Simulation summary

MnCrN2 (P4/mmm) was studied in r²SCAN, where its volume equals 9 A^3/atom.
AlGePN4 (I212121) was studied in r²SCAN, where its volume equals 10 A^3/atom.
ZnInSbTe (Cc) was studied in r2SCAN+rVV10, where its volume equals 31 A^3/atom.
Within r2SCAN+U, ScAl(BO3)2 (R-3) (no spin) is found to have a volume of 9 A^3/atom.
Within r²SCAN, cubic nickel diphosphide (Pa-3) is found to have a volume of 13 A^3/atom. As measured, NiP2 (C2/c) has a volume of 14.50 Å³/atom (diffraction).
Within revTPSS, Zr6ReOs2 (Cmcm) is found to have a volume of 19 A^3/atom.
InGaO3 (R3c) was studied in r²SCAN, where its volume equals 11 A^3/atom. Experiment gives InGaO3 (P63/mmc) a volume of 11.42 Å³/atom (diffraction).
Within r2SCAN+rVV10, MgCd2GeTe2Se2 (P3m1) is found to have a volume of 29 A^3/atom.
Ca3Be3Te2O12 (Ia-3d) was studied in r²SCAN, where its volume equals 11 A^3/atom.
Within r²SCAN, Ba4Zn4Sn18Ge (I-43m) is found to have a volume of 30 A^3/atom.
Within r²SCAN, IrSi2 (Fm-3m) is found to have a volume of 15 A^3/atom.
Sc2TiC3 (P-3m1) was studied in r²SCAN, where its volume equals 12 A^3/atom.
CaErSe2 (P4/mmm) was studied in r²SCAN, where its volume equals 24 A^3/atom.
Within r²SCAN, Ca3Y2C10 (C2/m) is found to have a volume of 15 A^3/atom.
Sc3SbSe6 (C2/m) was studied in HSE06, where its volume equals 26 A^3/atom.
Within HSE06, Ca3MgGe2Te2O14 (C2/m) is found to have a volume of 11 A^3/atom.
K3NaBaW3O12 (Ia-3) was studied in r²SCAN, where its volume equals 18 A^3/atom.
Within r2SCAN+U, fingerite (Cu11V6O26) is found to have a volume of 11 A^3/atom. As measured, it has a volume of 11.49 Å³/atom (diffraction).
Within r2SCAN+U, Mn2Ga3AlO8 (R-3m) is found to have a volume of 11 A^3/atom.
LiAlTiO4 (P4322) was studied in r2SCANh, where its volume equals 10 A^3/atom.
Within r²SCAN, Dy3NiGe2 (Pnma) is found to have a volume of 22 A^3/atom.
Within r2SCAN+U, Ca4CrV3O12 (P-1) is found to have a volume of 11 A^3/atom.
Within PBEsol, Os2TiAl (Fm-3m) is found to have a volume of 14 A^3/atom.
Cu3In2GaSe6 (C2) was studied in r²SCAN, where its volume equals 24 A^3/atom.
Tm3As2S3 (I4/mmm) was studied in r2SCAN+rVV10, where its volume equals 21 A^3/atom.
Within r²SCAN, Nb6InSi (Pm-3) is found to have a volume of 18 A^3/atom.
Fe3Ni (Pm-3n) was studied in r²SCAN, where its volume equals 12 A^3/atom.
Within HSE06+D3, HfTi3O8 (Cm) is found to have a volume of 12 A^3/atom.
Within r2SCAN+U, RbCuO (Cmcm) is found to have a volume of 23 A^3/atom. Experiment gives RbCuO (I4/m) a volume of 22.12 Å³/atom (diffraction).
Zn2InAl3O8 (R-3m) was studied in r²SCAN, where its volume equals 10 A^3/atom.
Cs2MgP2O6 (R-3m) was studied in r2SCAN+rVV10, where its volume equals 14 A^3/atom.
Within r²SCAN, Be2TiO4 (Cmmm) is found to have a volume of 8 A^3/atom.